Calculated properties

According to PBEsol+SOC, Heusler GaMnCo2 has a theoretical band gap of 0.0 eV. Measurements on GaMnCo2 (Fm-3m) find a band gap of 0 eV (L2_1 full Heusler, metallic, no gap).

According to HSE06 hybrid DFT, GaCoMoC [#164] (remark: doubtful: it includes the strain energy of another functional's geometry) has a formation energy of 0.1 eV per atom.

According to MACE-MPA-0 (machine-learned potential), In3Te2S2 [#12] has a volume of 30 Å³ per atom.

According to r2SCAN meta-GGA, LaLuAg2O6 [R32] has a density of 8.041 g/cm³, a mean distance to the nearest neighbour of 2.136 Å, a lattice constant a of 5.797 Å, a lattice constant c of 13.32 Å and a mean distance from the Ag site to its 6 nearest neighbours of 2.108 Å.

At the HSE06 hybrid DFT level, Ba3Mg2Cu2Bi4 [P-3m1] shows a theoretical smallest direct gap of 0.535 eV.

According to r2SCAN+D3(BJ), ReNb3S8 [#187] has a volume of 19 Å³ per atom.

According to DD-RSH-CAM, Ag2LiCl3 [#63] has a theoretical band gap of 3.9 eV.

At the HSE06+D3(BJ) level, C8H12N4 [#2] shows a theoretical smallest direct gap of 4.949 eV.

At the evGW@r2SCAN level, ordered In0.5Ga0.5Cl3 [#5] shows a theoretical smallest direct gap of 7.173 eV and a median energy of the optical transitions of 12.51 eV.

At the r2SCAN+D3(BJ) level, C6H12 [P21/c] (at 1 GPa) (remark: doubtful) shows a hole mass (harmonic mean over directions) of 2.082 m_e.

At the revTPSS level, SrZrSb2 [R-3m] (remark: doubtful: it includes the strain energy of another functional's geometry) shows a formation energy of -0.9 eV per atom.

At the HSE06 hybrid DFT level, bismuth tungstate [#41] (-2% biaxial strain in the (100) plane) shows a longest distance from O to its first shell of neighbours of 2.771 Å and a strain normal to the (100) plane of 0.921 %.

According to r2SCAN+rVV10, Al5PSb4 [R3m] (+1% biaxial strain in the (0001) plane) has a hole mass (harmonic mean over directions) of 0.224 m_e.

At the HSE06 hybrid DFT level, Pd2Ni [I4/mmm] (spins ferromagnetic) (remark: doubtful: it includes the strain energy of another functional's geometry) shows a formation energy of -0.2 eV per atom.

At the RPA@r2SCAN level, ZnV4C2As [#187] shows a formation energy of -0.5 eV per atom.

According to PBEsol+DMFT, La2Ni3MnGa4 [P-4m2] has a theoretical band gap of 0.0 eV.